VP₂S₆ (R3) was studied in r2SCAN+D3(BJ), where its volume equals 21 Å³/atom.

In experiments on MnO2 (I4/m), the volume is 11.43 Å³/atom (diffraction). Within MACE-MPA-0 (machine-learned potential), MnO2 (I4/m) (remark: not the ground state) is found to have a volume of 12 Å³/atom.

Ti₄CoNiAl₅ (Pm) (under biaxial strain of -2% in the (010) plane) was studied in EAM (force field) (remark: doubtful: it relaxed to a cell whose proportions differ from the given one's by over 8%), where its volume equals 16 Å³/atom.

RuRh₈ (I4/mmm) (under biaxial strain of -1% in the (001) plane) was studied in r²SCAN, where its volume equals 14 Å³/atom.